Calculated properties

[DFT-r2SCAN] BaHfSb2O8 (C2/m, no. 12): cell volume per atom = 17.0 Å³/atom
[DFT-r2SCAN] Ca2MgAg4Cd3 (P-4m2, no. 115): bulk elastic modulus = 54 GPa
[SOGGA] tetragonal germanium disulfide (I-42d, no. 122): bulk elastic modulus = 22 GPa [lab value: GeS2 (amorphous): bulk modulus = 13.5 GPa]
[DFT-r2SCAN] Sc4SbTe4 (I4/m, no. 87), using the Sc4AsTe4 cell parameters: average DOS within approximately ±0.2 eV of the Fermi level = 0.324 states/eV per atom
[DFT-r2SCAN] Ti2GaC (R3m, no. 160): volumetric mass density = 5.402 g/cm3, mean distance to the closest neighbouring atom = 2.284 Å, lattice parameter a = 3.059 Å, c-axis lattice parameter = 20.20 Å, avg. NN distance at the Ti site (3 neighbors) = 2.105 Å
[TM] FePdNi2N (P4/mmm, no. 123): cell volume per atom = 10.8 Å³/atom
[GAM] Ga2AlAs3 (C222, no. 21): enthalpy of formation = -0.15 eV per atom
[rMGGAC] WSi (P213, no. 198), uniaxial strain ε = +4.5% along [111]: average DOS within approximately ±0.2 eV of the Fermi level = 0.557 states/eV per atom
[DFT-PBEsol] Mg2Mo4NiRh5 (I4/mmm, no. 139), ε_biax = -2% in the (001) plane: cell volume per atom = 13.9 Å³/atom
[DFT-HSE06] Ga2Se2Te (I41md, no. 109), ε_biax = +1.5% in the (001) plane: cell volume per atom = 30.0 Å³/atom [lab value: unstrained Ga2Se2Te (I41md): volume = 28.26 Å³/atom (diffraction)]
[r²SCAN+SOC] YRh2B2C (I4/mmm): average DOS within approximately ±0.2 eV of the Fermi level = 0.322 states/eV per atom
[DFT-r2SCAN] Ag3TaSSe3 (R3m, no. 160), ε_biax = +1% in the (11-20) plane: effective mass of electrons = 0.51 m0
[HSE06+D3] LaFCl2 (P63/mmc, no. 194), ε_biax = -0.8% in the (0001) plane: calculated Eg = 6.05 eV
[MS-PBEl] Sc5SiSeS3 (Cm, no. 8): average DOS within approximately ±0.2 eV of the Fermi level = 0.426 states/eV per atom
[DFT-r2SCAN] V4Mo3Cu (P4/mmm, no. 123): cell volume per atom = 14.0 Å³/atom
[DFT-PBEsol] Sr3Fe2O4I2 (I4/mmm, no. 139) (remark: without LO-TO splitting): highest optical phonon frequency at Γ = 480 cm⁻¹